DFT results

formula; space group; theory; remark; result; experimental value
AgGaOS; R3m; PBEsol; -; heat of formation -0.64 eV per atom; -
CsGeI3; R3m; PBEsol+D3(BJ); doubtful: the gap is so narrow that the bands may be crossed or inverted; calculated energy gap 0.06 eV; band gap = 1.6 eV